Simulation summary

formula	space group	case	functional	remark	result	expt.
SiO2	C2221	at 4 GPa	BKS (force field)	-	cell volume per atom 13.0 Å3/atom	SiO2 (C2221) at ambient pressure: volume 15.08 Å³/atom (diffraction)
trigonal VNb3CN3	P3m1, #156	-	BLYP	doubtful: it includes the strain energy of another functional's geometry	enthalpy of formation -0.98 eV/atom	-
tetragonal AlPS4	I-4, #82	+1.5% biaxial strain in the (001) plane	rSCAN	-	E(ε) − E(0) 0.643 meV per atom; average in-plane stress (σxx + σyy)/2 (tensile > 0) 0.347 GPa	-
trigonal BeSe	P-3m1, #164	-	HSE06+BSE	-	exciton binding energy (lowest direct state) 0.602 eV; EX (lowest bright state) 4.840 eV; RI at 589 nm (incl. excitons) 2.465	-
orthorhombic TaNb2V2Mo	Cmmm, #65	-	GGA-PBEsol	-	bulk modulus B 202 GPa	-
Au2Cu2Sn	I4mm	-	DFT-LDA	-	density of states N(E) averaged over approximately EF ± 0.2 eV 0.235 states/eV per atom	-
Sn3ZnO4	Amm2	-	r2SCAN+rVV10	-	cell volume per atom 17.1 Å3/atom	-
tetragonal HfTaCu	P4/mmm, #123	-	PET-OMat-S (machine-learned potential)	-	bulk modulus B 144 GPa	-
orthorhombic MgZnSiO4	Imma, #74	-	GGA-PBEsol	without LO-TO splitting	highest Γ-point phonon frequency 770 cm⁻¹	-
CuAgCdSiTe4	I-4	-	HISS	-	theoretical VBM–CBM gap 1.50 eV	-
Co2AlSi2	P-3m1	+1.5% biaxial strain in the (10-10) plane	GGA-PBEsol	without LO-TO splitting	highest Γ-point phonon frequency 415 cm⁻¹	-
hexagonal Ti4GePN2	P-6m2, #187	-	r2SCAN meta-GGA	-	enthalpy of formation -1.43 eV/atom	-
orthorhombic Sr4Ir2Pt2C3N	Fmmm, #69	-	PET-OMat-S (machine-learned potential)	without LO-TO splitting	highest Γ-point phonon frequency 904 cm⁻¹	-
tetragonal AgMg2AlO4	I-42m, #121	-	rVV10	doubtful: it includes the strain energy of another functional's geometry	enthalpy of formation -2.46 eV/atom	-
HfRhSi2	Pmn21	-	HSE06 hybrid DFT	-	cell volume per atom 14.9 Å3/atom	-
monoclinic Na2H2ClF3	Pm, #6	+1.5% biaxial strain in the (001) plane	r2SCAN meta-GGA	-	E(ε) − E(0) 0.823 meV per atom; average in-plane stress (σxx + σyy)/2 (tensile > 0) 0.610 GPa	-
Bi2AsS	R-3m	-	optB88-vdW	-	lowest zone-center optical phonon frequency (negative if imaginary) 32.71 cm⁻¹	-
tetragonal MnRuAl	P4/nmm, #129	-	PET-OMat-S (machine-learned potential)	-	lowest zone-center optical phonon frequency (negative if imaginary) 134.7 cm⁻¹	-
orthorhombic InAl2PAs2	Immm, #71	-	AM05	-	enthalpy of formation -0.15 eV/atom	-
cubic TiIrRhGa	F-43m, #216	-	HSE06 hybrid DFT	doubtful: it includes the strain energy of another functional's geometry	enthalpy of formation -1.00 eV/atom	-
CuAlO2	I-42d	-	GGA-PBEsol	-	density of states N(E) averaged over approximately EF ± 0.2 eV 0.521 states/eV per atom	-
NaBeP	P-6m2	-	mTASK	-	theoretical VBM–CBM gap 2.01 eV	-
tetragonal In4SnSb	P4/mmm, #123	-	HSE06 hybrid DFT	-	density of states N(E) averaged over approximately EF ± 0.2 eV 0.483 states/eV per atom	-
orthorhombic CSi3	Pmmn, #59	-	HSEsol	-	theoretical VBM–CBM gap 0.00 eV	-